Calculated properties

compound & space group & system & functional & calculated bandgap [eV] & experiment \\
\hline
barium calcium mercury germanide (BaCaHg$_{2}$Ge$_{2}$) & P$\bar{3}$m1 & 1 + 1 superlattice & r²SCAN-L & 0.00 & - \\
Pb2SeS & P4/mmm & 3 + 3 superlattice & HISS & 0.84 & PbS0.5Se0.5 (alloy, Fm-3m): band gap 0.33 eV (300 K) \\
Ga$_{4}$Se$_{3}$STe$_{2}$ & Cm & - & DFT-HSE06 & 2.61 & - \\
hafnium titanium arsenide (HfTiAs) & Cmm2 & 2 + 2 superlattice & DFT-PBEsol & 0.00 & - \\
Al$_{2}$AsP & P$\bar{3}$m1 & 2 + 2 superlattice & DFT-HSE06 & 0.00 & - \\
AgLaPdPtAl$_{2}$ & P2/m & 1 + 1 superlattice & DFT-HSE06 & 0.00 & - \\
HfTiV6 & P21/m & 2 + 2 superlattice & DFT-PBEsol & 0.00 & - \\
Ni4CuAgPb2 & Pmm2 & 1 + 1 superlattice & DFT-r2SCAN & 0.00 & - \\
LaCo & P63/mmc & - & MVS & 0.00 & - \\
SnAt2 & - & sheet, two layers, turned 180°, At over At & sX-LDA & 1.85 & - \\
intermetallic Fe$_{3}$Co$_{2}$Ir$_{2}$Cu & P4mm & 1 + 1 superlattice & MS-B86bl & 0.00 & - \\
HfTaCr4 & F-43m & - & DFT-PBEsol & 0.00 & - \\
platinum indium silicide (PtInSi) & P4/nmm & - & DFT-PBEsol & 0.00 & - \\
yttrium silver oxide (YAgO$_{2}$) & P6$_{3}$/mmc & - & DFT-PBEsol & 2.58 & - \\
LaAlTeSe & P1 & 2 + 2 superlattice & DFT-HSE06 & 0.65 & - \\
β-Cu$_{3}$Ti & - & - & HISS & 0.00 & - \\